- monoclinic Mg3Sc2Co2 (No. 12), uniaxially strained by -2.4% along [001], zero transverse strain: OFR2 average DOS within approximately ±0.2 eV of the Fermi level 0.630 states/eV per atom
- La2RhCd4Ge2 (I4/mmm): HSE06 hybrid DFT computed E_gap 0.00 eV
- monoclinic Pt5PdS12 (No. 12), +1.6% uniaxial strain parallel to [100]: optB88-vdW computed lowest direct band-gap energy E_dir 0.724 eV
- trigonal ZrTi3Se6Te2 (No. 156): rev-vdW-DF2 average DOS within approximately ±0.4 eV of the Fermi level 0.413 states/eV per atom
- orthorhombic ScIn3AlN5 (No. 44): DFT (PBEsol) (remark: doubtful) ε(0) 13.1
- rhombohedral RbBr (No. 160): HSE06 hybrid DFT computed E_gap 5.23 eV; vs observed: RbBr (Fm-3m): optical gap = 6.6 eV (lowest absorption peak)
- monoclinic SrMg2PbTe4 (No. 10): SevenNet-l3i5 (machine-learned potential) (remark: without LO-TO splitting) highest Γ-point phonon frequency 182 1/cm
- cubic Au2Al3Zn (No. 224): HSE06 hybrid DFT computed E_gap 0.00 eV
- orthorhombic Cd4SSe3 (No. 25): HSE06 hybrid DFT computed lowest direct band-gap energy E_dir 1.570 eV, hole effective mass (harmonic mean over directions) 0.320 mₑ
- Ag2Cu4Al (R3m): HSE06 hybrid DFT computed E_gap 0.00 eV
- CsKUBr6 (F-43m): r2SCAN-L magnetization M 0.22 μ_B/atom
- tetragonal Ge7Si (No. 115), +2% uniaxial strain parallel to [100]: DFT (PBEsol) (remark: without LO-TO splitting) highest Γ-point phonon frequency 380 1/cm